Computed values

Task: estimate the MS1 result for CsRbLi2Cl4 (space group Amm2) (remark: doubtful).
Answer: direction-averaged hole mass mh (harmonic mean) 1.804 m_0

Q: What does r2SCAN give for Sr2Ca2SbBiO (space group I4mm) (+2% strain along the [001] axis, no transverse cell relaxation)?
A: The calculated band gap is 1.21 eV.

Task: estimate the LDA result for Na3Ag2AuF6 (space group C2/m) (-1.6% biaxial strain in the (001) plane).
Answer: calculated direct gap Eg,dir 1.849 eV

Task: estimate the PBEsol+U result for Sc2TiO (space group P63/mmc).
Answer: electronic density of states near the Fermi level (within about 0.2 eV) 0.794 states/eV per atom

Task: estimate the OFR2 result for AgIn2 (space group R-3m).
Answer: electronic density of states near the Fermi level (within about 0.2 eV) 0.399 states/eV per atom and avg. Fermi velocity vF 11.08 10⁵ m/s

Q: What does PBEsol give for MgHg5Se4Te2 (space group P31m)?
A: The atomic volume is 30.2 Å3/atom.

Task: estimate the AM05 result for CaNiSi2 (space group P63/mmc).
Answer: calculated band gap 0.00 eV

Task: estimate the PET-MAD-S 1.6+D3(BJ) (machine-learned potential) result for LiIO3 (space group P63) (at 2.5 GPa).
Answer: lattice thermal conductivity (κxx + κyy + κzz)/3 at 300 K 3.994 W/(m·K), phonon thermal conductivity κph in the plane normal to c at 300 K 3.749 W/(m·K), lattice thermal conductivity in the c direction at 300 K 4.482 W/(m·K) and mean phonon thermal conductivity κph at 300 K, excluding phonon-isotope scattering 4.002 W/(m·K)
Experiment gives LiIO3 (P63) at ambient pressure a thermal conductivity of 0.65 W/(m K) (along c, 298 K) and a thermal conductivity of 1.27 W/(m K) (in the basal plane, 300 K).